DFT results

| Crystal | Symmetry | Case | measured | Theory | Remark | Result |
|---|---|---|---|---|---|---|
| scheelite-type PbMoO4 | - | external pressure of 12 GPa | PbMoO4 (I41/a) at ambient pressure: volume = 14.88 Å³/atom (diffraction) | B3LYP | - | volume 13.7 Å³ per atom |
| Ag2 Cs1 Fr1 Te2 | #164 | - | - | r2SCAN | - | hole mass (harmonic mean over directions) 0.186 m_e |
| Br1 H2 I3 Na2 | #42 | - | - | LDA | doubtful | hole mass (harmonic mean over directions) 0.659 m_e |
| Hf1 S4 Se2 Sn2 | #8 | +2.4% equibiaxial strain in (001) | - | PBEsol0 | - | calculated smallest direct gap 1.952 eV |
| In1 Li1 S1 Se1 | #24 | -3% uniaxial deformation along [100] | - | PBEsol | - | calculated smallest direct gap 1.810 eV |
| La2 O2 Zn1 | #139 | - | - | r2SCAN | doubtful | resistivity times mean free path, ρλ (along c) 69.18 10⁻¹⁶ Ω m² |
| Ag1 In3 Sr2 | #8 | - | - | r2SCAN | - | energy of formation -0.53 eV per atom |
| Mo3Ni2 | C2/m | on the lattice of Fe3Ni2 | - | HSE06 | - | calculated band gap 0.00 eV |
| Cs2 O8 Pb1 S2 | #166 | - | - | PBEsol | - | mean electronic relative permittivity 3.109; long-wavelength refractive index (mean over directions) 1.763; birefringence (extraordinary less ordinary index) -0.079 |
| Ca1 Cd1 Ge1 | #129 | constrained to the CaMgGe lattice | - | HSE06 | - | lowest optical phonon at the zone centre (negative if imaginary) 81.08 cm⁻¹ |
| tetradymite-type Bi2Se2Te | - | shear strain of +2.4% between the [1-100] and [11-20] directions | unstrained Bi2Se2Te (rhombohedral tetradymite-type, R-3m): highest zone-centre phonon = 159 cm⁻¹ (300 K, polarised micro-Raman) | HSE06+D3(BJ) | without LO-TO splitting | top optical phonon 181 cm⁻¹ |
| Br4 Cs3 Li1 | #221 | - | - | PBEsol | - | density 3.527 g/cm³; mean distance to the nearest neighbour 3.495 Å; lattice constant a 6.990 Å; mean distance from Li to its 6 nearest neighbours 3.495 Å; mean distance from Cs to its 6 nearest neighbours 3.495 Å |
| Cr3 Sb8 W1 | #89 | - | - | PET-OMat-S (machine-learned potential) | - | lowest optical phonon at the zone centre (negative if imaginary) 66.70 cm⁻¹ |
| Zn3WN4 | I-42m | - | - | HSE06 | doubtful | hole mass (harmonic mean over directions) 1.660 m_e |
| Al5 In2 Sb7 | #160 | - | - | PBEsol | - | calculated band gap 0.72 eV |
| Ca2 Si1 Te4 | #121 | - | - | PET-MAD-S 1.6+D3(BJ) (machine-learned potential) | - | energy of formation -0.92 eV per atom |